Simulation summary

Ti3MoIn2 in Cmmm, no. 65 was studied in DFT (r2SCAN), where its N(E) within ~0.2 eV of EF equals 0.380 states/eV per atom, its modulus of rigidity (Hill average) equals 60.33 GPa, its VRH Young's modulus equals 156.3 GPa, its Hill-averaged Poisson ratio equals 0.295, its longitudinal acoustic velocity (polycrystalline average) equals 5.338 km/s and its polycrystalline shear wave velocity equals 2.876 km/s.

In experiments on unstrained Si (diamond, Fd-3m), the hole mass is 0.5 m_e (298 K). Within MS0, hexagonal diamond Si in P63/mmc (+0.75% shear strain between [0001] and [1-100]) is found to have a hole effective mass (harmonic mean over directions) of 0.309 m0, a strain energy of 0.210 meV/atom and a shear stress σs of 0.451 GPa.

VSn4Te10 in P-3m1, no. 164 was studied in r²SCAN+D3(BJ) (remark: doubtful: it relaxed to a cell whose proportions differ from the given one's by over 8%), where its formation energy equals -0.18 eV atom⁻¹.

AlAsSiS in P3m1, no. 156 was studied in rev-vdW-DF2, where its hole effective mass (harmonic mean over directions) equals 0.424 m0.

Na2LiSbSe4 in I-4, no. 82 was studied in SevenNet-l3i5 (machine-learned potential), where its formation energy equals -0.74 eV atom⁻¹.

Pt2AgAuGa4 in Pm was studied in DFT (r2SCAN), where its N(E) within ~0.2 eV of EF equals 0.254 states/eV per atom.

TaCo3B2 in P6/mmm was studied in DFT (r2SCAN), where its mass density equals 10.88 g/cm^3, its nearest-neighbor distance averaged over all atoms equals 2.137 Å, its cell parameter a equals 4.773 Å, its c-axis lattice parameter equals 2.936 Å and its Ta-site bond length averaged over the 20 nearest neighbours equals 2.801 Å.

Within WC, KZnCoH6 in P312, no. 149 (at p = 20 GPa) is found to have a theoretical bandgap energy of 0.00 eV.

When MnCoSi (Pnma) is measured, the volume is 12.34 Å³/atom (diffraction). Within SevenNet-l3i5 (machine-learned potential), MnCoSi in Cm, no. 8 (remark: not the ground state) is found to have a mean atomic volume of 10.9 Å³ per atom.

Within DFT (r2SCAN), Ba2Mg2Sb2O in I4/mmm is found to have a mass density of 5.072 g/cm^3, a nearest-neighbor distance averaged over all atoms of 2.672 Å, a cell parameter a of 4.696 Å, a c-axis lattice parameter of 17.31 Å and a Mg-site bond length averaged over the 2 nearest neighbours of 2.348 Å.

Within TASK, AgH4WNO4 in I-4, no. 82 is found to have an onset of the high-absorption region (α ≥ 10/μm) of 5.224 eV, a reflectivity R(λ = 589 nm) of 6.063 %, a 589 nm refractive index of 1.653, an extinction coefficient at 589 nm of 0.000, a 193 nm refractive index of 2.021 and an extinction coefficient at 193 nm of 0.518.

CoNi2Li in P4/mmm, no. 123 was studied in PBEsol+SOC, where its total magnetic moment per atom equals 0.63 μ_B/atom.

Ti3NbFe in C2/m, no. 12 (at p = 4 GPa) was studied in DFT (r2SCAN), where its mean atomic volume equals 15.1 Å³ per atom.

Within BEEF-vdW, BaCuAg2In in I4mm (+3% uniaxial strain along [001], other dimensions held) is found to have a N(E) within ~0.2 eV of EF of 0.538 states/eV per atom.

Ag2Cr2SnS6 in C2/m, no. 12 (C2/m site ordering, fraction of unlike pairs = 33%) was studied in DFT (r2SCAN), where its maximum atom-resolved spin moment equals 3.078 Bohr magnetons.

NiAg2In3 in P3m1, no. 156 was studied in PBEsol+DMFT, where its largest long-lived d-shell local moment in the paramagnetic state equals 0.170 Bohr magnetons, its largest instantaneous d-shell moment m_inst equals 0.972 Bohr magnetons and its quasiparticle mass renormalisation equals 1.335.

Sb2InSn in P4/mmm (-3% biaxial strain in the (001) plane, other dimensions held) was studied in optB88-vdW (remark: doubtful), where its strain energy equals 23.13 meV/atom.

Within HSE06+D3(BJ), C17H13F3O5S in P-1 (at 2 GPa) is found to have a theoretical direct gap Eg,dir of 2.302 eV and a hole effective mass (harmonic mean over directions) of 1.581 m0.

C20H18 in C2, no. 5 was studied in PBE0, where its theoretical bandgap energy equals 4.56 eV.

Within DFT (PBEsol), GaB4AsSb4 in R3m, no. 160 is found to have a hole effective mass (harmonic mean over directions) of 0.210 m0.

Within DFT (PBEsol), Mn3Fe in P6_3/mmc, no. 194 is found to have a cell parameter a of 4.900 Å, a c-axis lattice parameter of 3.914 Å, a mass density of 9.004 g/cm^3 and a nearest-neighbor distance averaged over all atoms of 2.413 Å.

Ga5PAs3Sb in Imm2 was studied in r²SCAN+rVV10, where its mean atomic volume equals 23.1 Å³ per atom.

Within TPSS, TiPdSi in P-62m is found to have a theoretical bandgap energy of 0.00 eV.

CaLaAuSSe2 in Cmcm, no. 63 was studied in DFT (PBEsol), where its minimum optical phonon frequency ω_min at the Γ point (imaginary modes negative) equals 37.14 cm-1.